HSE06@PBE gives a sheet of BiInSTe2 (remark: doubtful) an ionization potential of 5.8 eV. PBEsol predicts that tetragonal SiZr2NbO8 in P-4m2 has a formation energy of -2.8 eV/atom. SevenNet-l3i5 (machine-learned potential) predicts that rhombohedral ordered AlP0.75As0.25 in R3m (-2% uniaxial strain along [1-100]) has an energy relative to the unstrained cell of 2.855 meV/atom and a uniaxial stress, positive in tension of -2.125 GPa. PBE+D3(BJ) gives hexagonal MoSeTe in P6_3mc (+1% biaxial strain in the (0001) plane) (remark: doubtful) a mean electronic relative permittivity of 16.58 and a long-wavelength refractive index (mean over directions) of 4.072. PET-OMat-S (machine-learned potential) predicts that tetragonal PdCuAl4 in P4/mmm has a bulk modulus of 99 GPa. HSE06@PBE predicts that tetragonal ordered CdTe0.5Se0.5 in P-4m2 (-1.2% biaxial strain in the (110) plane) has a calculated band gap of 1.1 eV. PBEsol predicts that orthorhombic CuGaSTe in Aem2 has a density of states within about 0.4 eV of the Fermi level of 0.109 states/eV per atom. EAM (force field) gives L10 PtPd in P4/mmm (-1.5% biaxial strain in the (001) plane) a lowest optical phonon at the zone centre (negative if imaginary) of 120.9 cm⁻¹. PBE gives rhombohedral RbLiNb2O6 in R32 a calculated smallest direct gap of 1.716 eV. PBE+D3(BJ) predicts that tetragonal Sb2Sr2CaFe2O8 in I4/mmm has a largest spin moment on one atom of 2.160 μB. r2SCAN predicts that Fe4Co3Ni in Cmmm has a magnetic moment of 2.3 μB/atom. SevenNet-0+D3(BJ) (machine-learned potential) gives hexagonal MoCrS4 in P-6m2 (-1.2% biaxial strain in the (0001) plane) (remark: without LO-TO splitting) a highest zone-center phonon of 429 cm-1. MACE-MPA-0+D3(BJ) (machine-learned potential) gives tetragonal BaPbCu4O4 in I-4m2 a formation energy of -1.1 eV/atom. PBEsol gives a sheet of Bi2S3 (+1% biaxial strain in its plane) an electron affinity of 5.5 eV. PET-MAD-S 1.6 (machine-learned potential) predicts that trigonal InAlAsSb in P3m1 has a shear modulus (Hill average) of 25.31 GPa, a Young's modulus (Hill average) of 65.57 GPa, an elastic constant C11 of 91.59 GPa, an elastic constant C12 of 39.98 GPa, an elastic constant C13 of 26.70 GPa and an elastic constant C33 of 111.2 GPa. PET-OMAD-S (machine-learned potential) gives Mo2STe3 in P3m1 (P3m1 order with 14% unlike pairs) (remark: doubtful: it includes the strain energy of another functional's geometry) an energy relative to the P3m1 order with 22% unlike pairs of 0.842 meV/atom. vdW-DF-C09 gives hexagonal NiPt in P-6m2 (+2.4% uniaxial strain along [0001]) a magnetic moment of 0.5 μB/atom. In the lab, unstrained Ni0.5Pt0.5 (alloy, Fm-3m) shows a saturation moment per atom of 0.22 μB (average moment per atom). r2SCAN predicts that orthorhombic CuAlSiSe4 in Ama2 (remark: doubtful: it includes the strain energy of another functional's geometry) has a formation energy of -0.5 eV/atom. SevenNet-0 (machine-learned potential) gives tetragonal ZrTaC2 in P4/mmm a formation energy of -0.8 eV/atom. PET-OMat-S (machine-learned potential) predicts that orthorhombic Ni in Cmcm has an energy relative to the fcc structure of 213.2 meV/atom. PBE predicts that rhombohedral CdSb2TiS6 in R3 has a volume of 23 Å³/atom. SCAN gives an isolated sheet of CaSn3O4 (remark: doubtful) an ionization potential of 3.8 eV. LDA predicts that trigonal GaB2N2As in P3m1 (at 7.5 GPa) has a volume of 10 Å³/atom. PBEsol predicts that Ba2PCl in R-3m (+1.6% uniaxial strain along [11-20]) has a lowest optical phonon at the zone centre (negative if imaginary) of 73.39 cm⁻¹. PBEsol predicts that trigonal Pt3In5Al in P3m1 (-0.5% uniaxial strain along [0001]) has a lattice constant a of 4.423 Å, a lattice constant c of 11.07 Å, a density of 10.50 g/cm³, a mean distance to the nearest neighbour of 2.691 Å, a shortest distance from Al to its first shell of neighbours of 2.622 Å and a longest distance from Al to its first shell of neighbours of 2.691 Å. PBEsol gives monoclinic C7Si5 in C2 a density of states within about 0.4 eV of the Fermi level of 0.049 states/eV per atom, a shear modulus (Hill average) of 175.7 GPa, a Young's modulus (Hill average) of 417.1 GPa, a Poisson's ratio (Hill average) of 0.187, a Vickers hardness (empirical estimate) of 26.54 GPa and a longitudinal speed of sound in a polycrystal of 11.93 km/s. GFN1-xTB (tight binding) predicts that trigonal Ti2VCN2 in P-3m1 (+0.8% uniaxial strain along [0001]) has a volume of 9 Å³/atom. WC gives cubic MgMn in Pm-3m (on the lattice of LiMg) (remark: without LO-TO splitting) a highest zone-center phonon of 208 cm-1. LDA gives monoclinic W2Mo2SeTe7 in Pm (-1.5% uniaxial strain along [010]) a calculated smallest direct gap of 0.747 eV. PBE gives monoclinic ordered Ge2.5Si0.5N4 in Pm (-2% uniaxial strain along [001]) a longest distance from Ge to its first shell of neighbours of 1.878 Å and a mean transverse strain of 0.583 %. PBE gives La2SO6 in C2/c (-0.8% biaxial strain in the (010) plane) a lattice constant a of 14.35 Å, a lattice constant b of 4.351 Å, a lattice constant c of 8.379 Å, a density of 5.391 g/cm³, a mean distance to the nearest neighbour of 1.891 Å and a shortest distance from O to its first shell of neighbours of 1.484 Å. When La2SO6 (C2/c) is measured, a = 14.362, b = 4.288, c = 8.391 Å (single crystal, single-crystal diffraction, on the paper's own axes). When unstrained La2SO6 (C2/c) is measured, the density is 5.58 g/cm³ (X-ray density). PBE+D3(BJ) gives TaW3S7Se in P3m1 (+1.5% biaxial strain in the (0001) plane) a lattice constant a of 3.254 Å, a lattice constant c of 24.21 Å, a density of 7.751 g/cm³, a mean distance to the nearest neighbour of 2.443 Å, a shortest distance from W to its first shell of neighbours of 2.419 Å and a longest distance from W to its first shell of neighbours of 2.538 Å.